Calculated properties

TiVO4 (C2/m, no. 12) by r²SCAN => total magnetic moment per atom 0.2 Bohr magnetons per atom
V8Ni (I4/mmm), (100) surface, 13.0 Å film by r²SCAN (remark: doubtful) => total magnetic moment per atom 0.3 Bohr magnetons per atom
LiPrGe (P-62m) by r²SCAN => total magnetic moment per atom 0.7 Bohr magnetons per atom
Sr2MnO3F (P4/nmm, no. 129) by r²SCAN (remark: not the ground state) => total magnetic moment per atom 0.6 Bohr magnetons per atom
Co8Al (I4/mmm), (100) surface, 11.1 Å film by GGA-PBEsol => total magnetic moment per atom 1.4 Bohr magnetons per atom
Hf2TiCrN4 (I-4m2, no. 119) by HSE03 => total magnetic moment per atom 0.4 Bohr magnetons per atom
hexagonal Gd2O3 (P-3m1), (11-20) surface, 7.4 Å film by GGA-PBEsol => total magnetic moment per atom 2.8 Bohr magnetons per atom
CoPd3 (P4/mmm, no. 123) by PBEsol+SOC => total magnetic moment per atom 0.7 Bohr magnetons per atom [experiment: CoPd3 (phase not stated): saturation moment per atom = 0.84 μB]
Cs2RbFeF6(110) slab (Fm-3m, no. 225), 9.7 Å thick by LDA => total magnetic moment per atom 0.5 Bohr magnetons per atom
CoPt(101) slab (P4/nmm, no. 129), 10.0 Å thick by HSE (remark: doubtful: the cells may be in different spin or electronic states, so their differences needn't come from the stated change) => total magnetic moment per atom 1.2 Bohr magnetons per atom
CrGeO4(110) slab (I41md, no. 109), 4.4 Å thick by r2SCAN+rVV10 => total magnetic moment per atom 0.3 Bohr magnetons per atom
Mn2FeGa (Fm-3m, no. 225) by HSE => total magnetic moment per atom 2.3 Bohr magnetons per atom [experiment: Mn2FeGa (tetragonal Heusler (D0_22-type), I4/mmm): saturation moment per atom = 0.1775 μB (5 K, magnetometry)]